DFT results

Formula  Symmetry  Case  Functional  Result  observed
Ba2Bi3  Immm, #71  -  r²SCAN, with independent particles  film k at 193 nm 1.71; thin-film refractive index (n) at λ = 193 nm 0.96  -
Co3Ge4Zr2  Cmce, #64  -  r2SCAN  maximum atomic magnetic moment μ_max 0.74 μ_B; net magnetization 0.00 T; abs(P(EF)) 0.00 %; energy change from FM to the most stable non-FM ordering -6 meV per magnetic atom  -
ORhZr3  Cmcm, #63  -  HSE06  mean atomic volume 17 A^3/atom  -
C5Ni2Th4  Pmmm, #47  (112) slab, NSP calculation  r2SCAN  surface energy σ 1.2 J/m2  -
Na2S3Si  Cc, #9  -  r²SCAN+rVV10  calculated VBM–CBM gap 3.9 eV  -
Cu3Mg2O6Sb  R-3c, #167  -  a fit to the RPA's screening (on r²SCAN's bands)  inverse range of the dielectric screening 1.35 Å⁻¹  -
MgSbZr  I4/mmm, #139  -  r²SCAN, with independent particles  film k at 193 nm 2.55; thin-film refractive index (n) at λ = 193 nm 1.15; film thickness required to reach an optical density of 3 at 193 nm 43 nm  -
Y3In5O12  Ia-3d  -  HSE06  calculated lowest direct bandgap 3.46 eV  -
Al2O6Se  Pnnm, #58  (101) slab  r2SCAN  surface energy σ 1.0 J/m2  -
AcO4V  P2_1/c, #14  (110) slab  r²SCAN+rVV10  surface energy σ 0.7 J/m2  -
Fe5Mn  Amm2, #38  (013) slab  r2SCAN  surface energy σ 2.0 J/m2  -
Ag6Zn7  I4/mmm  (110) surface  PBEsol  surface energy σ 1.0 J/m2  -
Mg2Ni2O9Ta2  P-3c1, #165  -  r²SCAN+U  volumetric mass density 6.97 g/cm3; decomposition energy ΔEd (compound minus competing phases) 20 meV/atom  -
MgGa2SnAs4  I-42m  -  HSEsol  calculated lowest direct bandgap 1.14 eV; calculated band gap with SOC 1.02 eV; volumetric mass density 4.92 g/cm3; decomposition energy ΔEd (compound minus competing phases) 24 meV/atom  -
C3In2Ti5  R-3m, #166  -  r2SCAN  net magnetization 0.0 μB per atom  -
N2WY  P-1, #2  temperature: 300, mass of: W, mass: 40.0  Boltzmann equation in r²SCAN, with W's mass set to 40  average lattice thermal conductivity at 300 K (BTE, r2SCAN) with the atomic mass of one element changed 16.46 W/(m·K); lattice thermal conductivity along the most conductive direction at 300 K (BTE, r2SCAN, atomic mass of one element changed) 19.58 W/(m·K); lowest directional κL at 300 K (r2SCAN, phonon BTE, mass of one element altered) 13.39 W/(m·K); r2SCAN-BTE phonon thermal conductivity anisotropy factor (highest/lowest direction) at 300 K after changing the atomic mass of one element 1.46; direction-averaged κL at 300 K without isotope scattering (r2SCAN phonon BTE, modified atomic mass for one element) 16.49 W/(m·K); mean relative phonon linewidth at 300 K (BTE, r2SCAN, one element's mass changed) 0.80 %  -
Dy4MgS7  C2/m, #12  (20-3) slab  r²SCAN+rVV10  surface energy σ 0.8 J/m2  -
inverse Heusler Fe2GeRh  -  -  r2SCAN  net magnetization 1.4 μB per atom  -
La2Rh3Y2  I2_13, #199  -  r2SCAN  r2SCAN resistivity of a square wire of width 8 nm at 300 K, including any spin-orbit correction 159.8 μΩ cm; electron Drude lifetime τD at T = 300 K from r2SCAN, with spin–orbit correction if any 6.3 fs; Ziman resistivity ρe-ph at T = 77 K (r²SCAN plus SOC correction, if any) 29.66 μΩ cm; r2SCAN plasma energy including any spin-orbit correction 2.42 eV; r2SCAN phonon-limited temperature coefficient of resistivity α at 300 K with any correction for spin-orbit coupling 0.340 % per K; resistivity anisotropy ρ_max/ρ_min 1.00  -
BaHgO2  R-3m, #166  -  HSE06  mean atomic volume 24 A^3/atom  BaHgO2 (P6322): volume = 20.59 Å³/atom (diffraction)
AlDyMg  P-62m, #189  (20-21) slab  r2SCAN  surface energy σ 1.2 J/m2  -
K3V3O8  P-3m1  gap: HSE06, wavelength: 589, thickness: 500  r²SCAN+U  calculated Kane energy at the minimum direct band gap 0.00 eV  -
BaFSe  C2/m, #12  -  r2SCAN  mean atomic volume 25 A^3/atom  -
Mg4P3Rb  R-3m, #166  -  r²SCAN+rVV10  K0 45 GPa  -
tetragonal O3SnSr  I4/mcm, #140  (110) slab  r2SCAN  surface energy σ 1.3 J/m2  -
MgPt7  Fm-3m, #225  (111) slab  r2SCAN  surface energy σ 1.6 J/m2  -
Hf2La2O7 pyrochlore  -  -  r2SCAN  fully quasi-harmonic mean linear thermal expansivity at T = 300 K computed with r2SCAN 9.6 ppm/°C; proportion of the positive part of the thermal expansion coefficient α at 300 K cancelled by phonons with Grüneisen parameter γ < 0, from the r2SCAN functional 0.00 %  linear thermal expansion coefficient = 8.76 10⁻⁶/K
MgCu2  Fd-3m  -  r2SCAN  shear elastic modulus 33 GPa; Young's modulus E 89 GPa  shear modulus = 36 GPa (Voigt average from measured stiffnesses)
O7Rb2W2  P2_1/c, #14  -  r2SCAN  heat of formation -2.4 eV per atom  -
N2Nb3  R-3c, #167  -  r2SCAN  heat of formation -1.1 eV per atom  -
C5Hf4Ti  I4/m, #87  -  anisotropic Eliashberg theory in r²SCAN  anisotropic Migdal–Eliashberg critical temperature Tc calculated with r²SCAN 0.0 K  -
FeSb2Ti5  I4/mcm, #140  -  r2SCAN  shear elastic modulus 61 GPa; Young's modulus E 158 GPa  -